Ba2Mn2OSe2F2 (I4/mmm): theory against experiment

Lattice constant a: measured: 4.276 Å (powder, 295 K, X-ray Rietveld refinement) | calculated: DFT-PBEsol 4.225 Å
Lattice constant c: measured: 19.592 Å (powder, 295 K, X-ray Rietveld refinement) | calculated: DFT-PBEsol 19.41 Å